At the evGW@r²SCAN level, CaSbO2Cl (space group P21/m) (-1% biaxial strain in the (001) plane) shows a computed smallest direct gap of 6.099 eV.
According to PBE0-1/3, AsBaBrMg (space group P4/nmm) has a computed smallest direct gap of 3.176 eV.
At the DD-r²SCANH level, Cd$_{2}$MgS$_{4}$Zn (space group Pmm2) shows a computed smallest direct gap of 3.493 eV.
At the HISS level, Ag2SiTe3 (space group C2/c) shows a computed smallest direct gap of 0.951 eV.
According to HSE06 hybrid DFT, Hg3BeSe2Te2 (space group Pmm2) has a computed smallest direct gap of 0.589 eV.
According to MVS, HfSeH2 (space group Pmn21) (+2% uniaxial strain along [100]) has a computed smallest direct gap of 0.616 eV.
At the HSE06 hybrid DFT level, Cs$_{2}$F$_{6}$Si (space group Fm$\bar{3}$m) shows a computed smallest direct gap of 9.152 eV.
At the AK13 level, AlAs$_{2}$Ga$_{3}$P$_{2}$ (space group Pmm2) (at 1.5 GPa) shows a computed smallest direct gap of 2.366 eV.
At the HISS level, AgAu$_{2}$PS$_{4}$ (space group I$\bar{4}$2m) shows a computed smallest direct gap of 1.797 eV.
At the WC level, Be2CdHgTe4 (space group I-4) shows a computed smallest direct gap of 1.207 eV.
According to r²SCAN+D3(BJ), Bi$_{4}$CaO$_{8}$Sr (space group Cm) (+1.2% biaxial strain in the (100) plane) has a computed smallest direct gap of 3.197 eV.
According to CAM-B3LYP, AgAs$_{2}$Ga$_{3}$Se$_{2}$ (space group P$\bar{4}$m2) (+2.4% biaxial strain in the (110) plane, other dimensions held) has a computed smallest direct gap of 2.950 eV, an energy relative to the unstrained cell of 11.83 meV/atom and a mean in-plane stress, positive in tension of 3.096 GPa.
According to HSE06 hybrid DFT, As$_{2}$Cs$_{3}$Li$_{3}$ (space group R$\bar{3}$m) has a computed smallest direct gap of 2.070 eV.
At the M08-SO level, LaHBr2 (space group R3m) (on the lattice of LaHCl2) shows a computed smallest direct gap of 6.747 eV.
According to SCAN0, HgMgS$_{2}$ (space group I$\bar{4}$2d) has a computed smallest direct gap of 3.084 eV.
According to r2SCAN meta-GGA, B$_{2}$InLuO$_{6}$ (space group R$\bar{3}$) has a computed smallest direct gap of 4.931 eV.
According to HSEsol, AgCsMgO$_{2}$ (space group Cmme) has a computed smallest direct gap of 2.473 eV.
At the vdW-DF3-opt2 level, Ca$_{2}$N$_{3}$P (space group Cmc2$_{1}$) shows a computed smallest direct gap of 2.533 eV.
At the HSE06 hybrid DFT level, Ge3C5 (space group P1) (remark: doubtful) shows a computed smallest direct gap of 1.790 eV.
Measurements on unstrained SZn (4H, P63mc) find a band gap of 3.85 eV. According to HSE12, 4H-SZn (+1.6% uniaxial strain along [0001], other dimensions held) has a computed smallest direct gap of 3.695 eV.
At the r²SCANh level, CdHgSSe$_{3}$Zn$_{2}$ (space group Cm) (+1.5% biaxial strain in the (001) plane, other dimensions held) shows a computed smallest direct gap of 1.257 eV.
In the lab, unstrained CuO2Sc (3-layer polytype, R-3m) shows an optical gap of 3.88 eV (powder, UV-vis absorption spectra). According to B1WC, CuO$_{2}$Sc (space group Pna2$_{1}$) (on the lattice of CuGaO2) has a computed smallest direct gap of 2.710 eV.
At the HSE06 hybrid DFT level, As$_{5}$Ga$_{4}$In$_{2}$P (space group P3m1) shows a computed smallest direct gap of 0.783 eV.
According to r²SCAN+D3(BJ), CdSe$_{2}$Te$_{3}$Zn$_{4}$ (space group R3m) (on the lattice of CdZn4S2Te3) has a computed smallest direct gap of 1.253 eV.